Simulation summary

When O5V2 (Pmmn) is measured, the formation enthalpy is -1600 kJ/mol (298 K). Calculations on O$_5$V$_2$ in C2 with HSE06 hybrid DFT yield an E$_{form}$ of -2.35 eV per atom.

In experiments on Cu2Se4SiZn (Pmn21), the band gap is 2.35 eV (roughly, a direct gap, at room temperature, by electrolyte electroreflectance, on a single crystal). With HSE06 with spin-orbit coupling, we obtain for Cu$_2$Se$_4$SiZn in P-42m a computed E$_g$ of 1.10 eV.

With r2SCAN meta-GGA, we obtain for Hf$_7$O$_{16}$Pd in C2/c a volumetric mass density of 9.27 g cm⁻³, an energy relative to competing phases of 50 meV per atom and an atomization energy per atom of 7.25 eV per atom.

Calculations on Ca$_3$Mn$_6$NaO$_{16}$ in Cm with r2SCAN meta-GGA yield a volumetric mass density of 4.08 g cm⁻³, an energy relative to competing phases of 26 meV per atom, an atomization energy per atom of 5.12 eV per atom and an electronic DOS g(E$_F$) of 0.12 per eV per atom.